Computed values

Q: What does r²SCAN give for ZrMoSi in No. 189?
A: The volume is 16.8 Å³ per atom.

Q: What does HSE06+D3(BJ) give for CTe2 in Cmce (at 6 GPa)?
A: The density of states within about 0.2 eV of the Fermi level is 0.256 states/eV per atom.

Q: What does PET-OMat-S (machine-learned potential) give for Y$_{2}$Mn$_{3}$OsSi$_{4}$ in No. 115?
A: The bulk modulus is 137 GPa.

Task: estimate the SevenNet-0 (machine-learned potential) result for Mg$_{2}$Ga in No. 12.
Answer: energy of formation -0.07 eV per atom
As measured, Mg2Ga (P-62c) has a formation enthalpy of -27.2 kJ/mol (derived from measured fusion and liquid mixing enthalpies, fusion and mixing calorimetry).

Task: estimate the r²SCAN result for CoCuAl$_{2}$ in No. 123.
Answer: net moment 0.16 μB per atom

Task: estimate the SCAN result for TiSi$_{2}$ in No. 181 (remark: doubtful: it includes the strain energy of another functional's geometry).
Answer: energy of formation -0.50 eV per atom
In experiments on TiSi2 (orthorhombic, Fddd), the formation enthalpy is -42.9 kcal/mol, or -0.62 eV/atom.

Q: What does MACE-MPA-0 (machine-learned potential) give for Cu5Co7 in P3m1?
A: The shear modulus (Hill average) is 65.70 GPa, the Young's modulus (Hill average) is 173.7 GPa, the elastic constant C11 is 276.8 GPa, the elastic constant C12 is 152.4 GPa, the elastic constant C13 is 79.63 GPa and the elastic constant C33 is 292.3 GPa.

Task: estimate the r²SCAN+rVV10 result for Mo$_{2}$AlN in No. 194 (ε$_{biax}$ = +1% in the (11$\bar{2}$0) plane).
Answer: density of states within about 0.2 eV of the Fermi level 0.602 states/eV per atom

Task: estimate the DFT-LDA result for Ag$_{2}$PbSiO$_{4}$ in No. 82.
Answer: calculated band gap 1.51 eV

Task: estimate the GGA-PBEsol result for YCo$_{2}$Mg$_{3}$ in No. 191.
Answer: energy of formation 0.16 eV per atom

Task: estimate the PET-OMAD-S (machine-learned potential) result for Zr5In2C3 in R-3m.
Answer: lowest optical phonon at the zone centre (negative if imaginary) 51.40 cm⁻¹

Task: estimate the r²SCAN+rVV10+SOC result for MoS$_{2}$ in No. 205 (pressurized to 2 GPa).
Answer: density of states within about 0.4 eV of the Fermi level 0.153 states/eV per atom, largest spin moment on one atom 2.069 μB, largest orbital moment on one atom, in size 0.028 μB and enthalpy relative to the octahedral (1T) structure 172.6 meV/atom

Q: What does r²SCAN+D3(BJ) give for C$_{20}$H$_{12}$N$_{4}$NiS$_{8}$ in No. 2?
A: The net moment is 0.02 μB per atom.

Q: What does MACE-MPA-0 (machine-learned potential) give for Pd$_{6}$Ga in No. 148?
A: The volume is 15.5 Å³ per atom.

Task: estimate the HSE result for AuNi2InSn4 in P-3m1 (+0.5% biaxial strain in the (11-20) plane).
Answer: density of states within about 0.2 eV of the Fermi level 0.360 states/eV per atom, energy relative to the unstrained cell 0.578 meV/atom and mean in-plane stress, positive in tension 0.824 GPa

Q: What does r²SCAN give for TaWMo$_{4}$CoIr in No. 25?
A: The calculated band gap is 0.00 eV.

Q: What does r²SCAN give for Ru$_{3}$NiGa$_{4}$ in No. 166?
A: The volume is 13.2 Å³ per atom.

Q: What does SevenNet-0 (machine-learned potential) give for CrCu$_{2}$ZnN in No. 123 (remark: without LO-TO splitting)?
A: The top optical phonon is 547 cm⁻¹.

Task: estimate the r²SCAN result for InAlP$_{2}$ in No. 156.
Answer: volume 23.0 Å³ per atom

Task: estimate the GGA-PBEsol result for CoPt$_{2}$Cu$_{2}$ in No. 164 (ε_[0001] = -1.2%, uniaxial).
Answer: mean transverse strain 0.315 %

Task: estimate the r²SCAN result for trigonal LiIrSe2 in P-3m1 (at p = 4 GPa).
Answer: calculated band gap 1.04 eV

Q: What does r²SCAN give for LiCN in No. 9 (pressurized to 0.5 GPa)?
A: The volume is 13.8 Å³ per atom.
In experiments on LiCN (Pnma) at ambient pressure, the volume is 17.69 Å³/atom (diffraction).

Task: estimate the GGA-PBEsol result for Au$_{2}$CuIn in No. 123 (remark: without LO-TO splitting).
Answer: top optical phonon 163 cm⁻¹

Q: What does CHGNet 0.3.0 (machine-learned potential) give for B2 ReAl?
A: The bulk modulus is 198 GPa.